First-principles data

At the SCAN level, TaSnS4 (space group Cmmm) shows a theoretical bandgap energy of 0.0 eV. According to LDA, Al6N5P (space group P3m1) has a theoretical bandgap energy of 0.0 eV. According to r²SCAN, Ti4CN3 (space group C2/m) (under biaxial strain of +2.4% in the (001) plane) has a theoretical bandgap energy of 0.0 eV. At the GW (G₀W₀@PBEsol) level, YScSi2O7 (space group C2) (+3% biaxial strain in the (010) plane, other dimensions held) shows a theoretical bandgap energy of 7.2 eV. According to rSCAN, alpha-germanium telluride (under biaxial strain of +1.5% in the (0001) plane) has a theoretical bandgap energy of 0.7 eV. Measurements on unstrained GeTe (R3m) find an optical gap of 0.5 eV. At the PBE0 level, GaNbC2 (space group P63mc) shows a theoretical bandgap energy of 1.4 eV. At the GGA-PBE level, AgCrZrS4 (space group P2/m) (remark: doubtful: so small a gap may close between the k-points) shows a theoretical bandgap energy of 0.0 eV. According to GW (G₀W₀@PBEsol), MgZn3O4 (space group Cm) has a theoretical bandgap energy of 2.7 eV. In experiments on Mg0.25Zn0.75O (alloy, wurtzite, P63mc), the band gap is 3.8 eV (film, 300 K, optical absorption). At the GGA-PBE level, ordered Mg0.5Zn0.5O (space group I-42d) (under biaxial strain of +0.5% in the (100) plane) shows a theoretical bandgap energy of 2.1 eV. When Mg0.5Zn0.5O (alloy) is measured, the band gap is 4.5 eV (film, metastable solid solution). At the HSE06@PBE level, SnZr2SiO8 (space group P-42m) (P = 7.5 GPa) shows a theoretical bandgap energy of 4.8 eV. According to HSE06@PBE, ordered W0.75Mo0.25Se2 (space group P-6m2) (under biaxial strain of -0.5% in the (0001) plane) has a theoretical bandgap energy of 1.2 eV. According to LDA, LaRh2InBi (space group I4mm) has a theoretical bandgap energy of 0.0 eV. According to TPSS, Sn2GeC7 (space group Imm2) has a theoretical bandgap energy of 0.0 eV. At the GW (G₀W₀@PBEsol) level, ordered Zr0.5Ti0.5O2 (space group Cmmm) shows a theoretical bandgap energy of 3.5 eV. When Zr0.5Ti0.5O2 (alloy, Pbcn) is measured, the band gap is 3.65 eV (diffuse reflectance at room temperature). According to r²SCAN, Hf4CN3 (space group Cmmm) (-1% biaxial strain in the (001) plane) has a theoretical bandgap energy of 0.0 eV. At the SCAN level, ZnCNi3 (space group Pm-3m) shows a theoretical bandgap energy of 0.0 eV. According to rVV10+U, TiVO4 (space group Imm2) has a theoretical bandgap energy of 0.7 eV. According to HSE06@PBE, Cs2SnPbCl3Br3 (space group Pm) (P = 4.5 GPa) has a theoretical bandgap energy of 1.7 eV. At the HSE06@PBE level, orthorhombic tridymite (SiO2) (space group C2221) (+3% uniaxial strain along [010]) shows a theoretical bandgap energy of 7.4 eV. In the lab, unstrained SiO2 (phase not stated) shows a band gap of 8.95 eV. At the rVV10 level, beta-PdZn (space group P4/mmm) (+1.6% [001] uniaxial strain, lateral dimensions fixed) shows a theoretical bandgap energy of 0.0 eV. At the HSE06 level, ScGaO3 (space group P63/mmc) shows a theoretical bandgap energy of 4.7 eV. According to WC, NaAuC2N2 (space group R-3) ((0001)-plane biaxial strain: +1%, cell clamped out of plane) has a theoretical bandgap energy of 1.5 eV. According to LDA, Si2C3 (space group R3m) (P = 6 GPa) has a theoretical bandgap energy of 0.0 eV. According to rSCAN, Ti6BSi2 (space group P-62m) has a theoretical bandgap energy of 0.0 eV. At the rev-vdW-DF2 level, PHF2 (space group P212121) (under biaxial strain of -1% in the (001) plane) shows a theoretical bandgap energy of 3.3 eV. At the LDA level, 1T-ferrous chloride ((0001)-plane biaxial strain: -3%, cell clamped out of plane) shows a theoretical bandgap energy of 0.0 eV. At the GGA-PBEsol level, Ag2YTe2F (space group Cmmm) (on the lattice of Na2YTe2F) shows a theoretical bandgap energy of 0.0 eV. According to GGA-PBEsol, PbSrTi2O6 (space group Fm-3m) (under uniaxial strain of +1% in the [001] direction) has a theoretical bandgap energy of 1.9 eV. When Pb0.5Sr0.5TiO3 (alloy) is measured, the optical gap is 3.55 eV (film). According to mBJ, YLuAl2O6 (space group I-42m) has a theoretical bandgap energy of 5.3 eV. At the GGA-PBEsol level, IrCuAl4 (space group P4/mmm) shows a theoretical bandgap energy of 0.0 eV. At the HSE03 level, La2LuAlO6 (space group Pm) shows a theoretical bandgap energy of 4.5 eV. According to r²SCAN, orthorhombic perovskite barium metaplumbate has a theoretical bandgap energy of 0.3 eV.